Simulation summary

Q: What does a hydrogen-like model (on r2SCAN+rVV10's band mass) give for a La substitutional on Ba in Ba3SiO (space group #167) (remark: a hydrogen-like estimate)?
A: The La's donor level below the conduction-band bottom is 0.00 eV and the defect's deepest level, from the nearer band edge is 0.00 eV.

Task: estimate the HSE06 result for schafarzikite-type zinc antimonite.
Answer: magnetic moment 0.0 μB/atom

Q: What does vdW-DF-cx give for dibarium nitride (Ba2N) (space group #166)?
A: The volume is 33 Å³/atom.
When Ba2N (R-3m) is measured, the volume is 35.03 Å³/atom (293 K, diffraction).

Q: What does r2SCAN give for GaAl2N3 (space group #36)?
A: The bulk modulus is 206 GPa.

Task: estimate the PBEsol result for LiTcP (space group #129).
Answer: formation energy -0.6 eV/atom

Q: What does r2SCAN give for CuNi40IrTe32 (space group #6)?
A: The energy above competing phases is 22 meV/atom and the states at Fermi level is 0.59 per eV per atom.

Q: What does r2SCAN give for Tc2CoRu (space group Cmcm)?
A: The magnetic moment is 0.0 μB/atom.

Q: What does PBEsol give for RbLaO(CO3) (space group #187)?
A: The volume is 16 Å³/atom.